{"formula": "Sr3NCl3", "sg": "Pm-3m", "xc": "PBEsol", "electron effective mass m* [mₑ]": 0.43}
{"formula": "α-chromium(III) oxide", "case": "+1% (11-20) biaxial strain, out-of-plane dimension fixed", "xc": "PET-OMat-S (machine-learned potential)", "strain-induced change in total energy [meV atom⁻¹]": 2.806, "average in-plane stress (σ_xx + σ_yy)/2 (tensile > 0) [GPa]": 4.300}
{"formula": "PbI2", "sg": "P42/mnm", "xc": "PET-OMAD-S (machine-learned potential)", "mean atomic volume [Å3/atom]": 44.9, "measured": "PbI2 (R-3m): volume 41.84 Å³/atom (diffraction)"}
{"formula": "barium carbide", "sg": "P6/mmm", "xc": "TPSS", "mean atomic volume [Å3/atom]": 12.4}
{"formula": "InGa5As6", "sg": "P3m1", "case": "-2% uniaxial strain parallel to [0001]", "xc": "PBEsol", "lowest optical phonon frequency at Γ (imaginary shown as negative) [cm-1]": 32.38}
{"formula": "SrCu2B2O6", "sg": "I4/mcm", "xc": "PBE", "remark": "not the ground state; doubtful", "largest single-site spin moment (m_max) [μB]": 0.322}
{"formula": "Mn2SSe", "sg": "P-6m2", "case": "+2% uniaxial strain parallel to [1-100]", "xc": "SevenNet-l3i5 (machine-learned potential)", "remark": "doubtful: it relaxed to a cell whose proportions differ from the given one's by over 8%", "strain-induced change in total energy [meV atom⁻¹]": 2.194, "axial stress under uniaxial loading (tensile positive) [GPa]": 1.978}
{"formula": "ZrPtS2Se2", "case": "free-standing 2D crystal, in-plane ε_xx = ε_yy = +3.2%", "xc": "HSE06@PBE", "calculated direct gap E_g,dir [eV]": 1.859}
{"formula": "Fe2PBr", "sg": "R-3m", "xc": "PBEsol", "remark": "doubtful", "average DOS within approximately ±0.2 eV of the Fermi level [states/eV per atom]": 0.561, "spin polarisation of the electronic states near the Fermi level [%]": -66.57}
{"formula": "FeNiO2", "sg": "P4/mmm", "case": "(001) in-plane biaxial strain of -1.5%", "xc": "PBE", "cell length a [Å]": 3.004, "cell length c [Å]": 4.303, "D_calc [g/cm³]": 6.267, "average nearest-neighbor distance [Å]": 2.124, "shortest Fe–X distance (X in the first shell) [Å]": 2.124, "longest Fe bond length in the first coordination shell [Å]": 2.151}
{"formula": "SrGa2P2", "sg": "P63/mmc", "xc": "PBE", "bulk modulus [GPa]": 59}
{"formula": "Hg2SSe", "sg": "P3m1", "xc": "PBE+D3(BJ)", "mean atomic volume [Å3/atom]": 28.0}